Computed values

At the HSE06 level, a sheet of InSe (two layers, parallel, Se over Se) shows a theoretical band gap of 1.96 eV. According to r²SCAN, BiTeF (No. 186) (remark: doubtful) has a me* of 0.30 m0. According to rev-vdW-DF2, a sheet of Ge2SbBiSe5 (two layers, parallel, Se over Sb) (remark: doubtful) has an IP of 5.31 eV. At the PBE level, YTaO4 (No. 4) shows a theoretical band gap of 3.15 eV. In experiments on YTaO4 (P2/c), the optical gap is 5.1 eV (at an unstated temperature, from absorption and luminescence, on a powder). According to PET-OMat-S (machine-learned potential), Ti2PI (No. 187) has an elastic constant C44 of 69.32 GPa, a highest phonon frequency at q = 0 for the cell used in the calculation of 366.1 cm^-1, a Hill-averaged Poisson ratio of 0.218, a speed of sound (longitudinal, polycrystalline) of 5.460 km/s, a S-wave velocity of the polycrystalline material of 3.280 km/s and a Debye temperature from elastic constants of 405.3 K. According to PBEsol, TaNbCN (No. 150) (1 + 1 superlattice) has a theoretical band gap of 0.00 eV. At the SCAN level, SnPbGeSi (Pmm2) (1 + 1 superlattice) (remark: doubtful: it includes the strain energy of another functional's geometry) shows a heat of formation of 0.24 eV/atom. According to MACE-MPA-0 (machine-learned potential), Ti4Ag2LiCu (No. 99) (2 + 2 superlattice) has a heat of formation of -0.05 eV/atom.